Crystal; Space group; System; Theory; Remark; Result; measured
Tl3Al; #187; at 0.5 GPa; GGA-PBE; -; Fermi-surface average of v_F 8.821 10⁵ m/s; -
YInAl2O6; Cm; -; GGA-PBEsol; doubtful; reciprocal of the direction-averaged inverse hole effective mass 3.944 m0; -
Ti2NbMo3; #65; -; r²SCAN; -; calculated bandgap energy 0.00 eV; -
AlN; P63/mmc; at 1.5 GPa; LDA (VWN); -; reciprocal of the direction-averaged inverse hole effective mass 1.733 m0; -
W2MoS6; #8; (001) in-plane biaxial strain of +2.4%; PBE+D3(BJ); -; "largest W–ligand distance in the first coordination shell 2.422 Å; lattice strain Δd/d_0 of the (001) planes -0.649 %"; -
Th5Sb3; #193; at 2 GPa; r²SCAN; -; DOS near E_F (about ±0.4 eV) 1.018 states/eV per atom; -
PdAuSn8; #21; -; GGA-PBE; -; cell volume per atom 26.2 Å³/atom; -
BaSn2P2; #139; -; GGA-PBEsol; -; DOS near E_F (about ±0.2 eV) 0.425 states/eV per atom; -
CoNi2Cu2; #166; -; PET-OMat-S (machine-learned potential); -; E_f 0.01 eV atom⁻¹; -
orthorhombic CrVO4; Cmcm; -0.5% uniaxial strain along [001]; GGA-PBE; -; CBM effective mass 1.96 m0; -
Ag2ClBr; Amm2; -; PET-OMat-S (machine-learned potential); doubtful: it relaxed to a cell whose proportions differ from the given one's by over 8%; E_f -0.47 eV atom⁻¹; -
InAlO3; #160; uniaxially strained by -0.8% along [0001]; LDA; -; cell volume per atom 10.6 Å³/atom; -
ordered Ge0.25Si0.75O2; #12; (100) in-plane biaxial strain of -0.5%; GGA-PBEsol; -; "reciprocal of the direction-averaged inverse hole effective mass 1.253 m0; strain energy E_s 0.780 meV atom⁻¹; average of the two in-plane principal stresses (tension taken as positive) -2.557 GPa"; -
zinc-blende ScN; F-43m; -; HSE; -; calculated smallest valence-to-conduction band gap at the same k-point 3.652 eV; ScN (rock-salt, Fm-3m): smallest direct gap 2.1 eV
InAlN2; P3m1; -; GGA-PBEsol; without LO-TO splitting; highest Γ-point phonon frequency 707 cm-1; -
PbCdSSe; #160; uniaxially strained by -2% along [0001]; GGA-PBEsol; -; avg. transverse strain ε_T 0.699 %; -
YGaN2; #115; -; PET-MAD-S 1.6 (machine-learned potential); -; stiffness matrix element C44 48.96 GPa; -
antiperovskite Yb3SnO; #221; -; GGA-PBE; -; "DOS near E_F (about ±0.2 eV) 0.045 states/eV per atom; G_Hill 53.76 GPa; aggregate Young's modulus Y (VRH) 125.3 GPa; stiffness matrix element C11 130.2 GPa; stiffness matrix element C12 28.62 GPa; stiffness matrix element C44 55.85 GPa"; -
NbSnO4; #65; at 3 GPa; SevenNet-0 (machine-learned potential); -; cell volume per atom 12.3 Å³/atom; -
ordered Hf0.25Ti0.75N; #65; (001) in-plane biaxial strain of -1%; GGA-PBE; -; DOS near E_F (about ±0.2 eV) 0.409 states/eV per atom; -
perovskite magnesium metagermanate; #62; (001) in-plane biaxial strain of +0.5%; GGA-PBEsol; without LO-TO splitting; highest Γ-point phonon frequency 733 cm-1; unstrained MgGeO3 (R-3): highest zone-centre phonon 722 cm⁻¹ (powder, Raman and infrared spectroscopy)
Hg2Mn4Se5Te; P3m1; -; GGA-PBEsol; -; "DOS near E_F (about ±0.4 eV) 0.325 states/eV per atom; spin polarisation near the Fermi level -66.76 %; maximum local spin moment 4.346 Bohr magnetons"; -
Na3Li2F5; R-3m; +4.5% uniaxial strain along [0001]; GGA-PBEsol; -; CBM effective mass 0.67 m0; -
La3GdO6; P3m1; -; MACE-MPA-0 (machine-learned potential); without LO-TO splitting; highest Γ-point phonon frequency 524 cm-1; -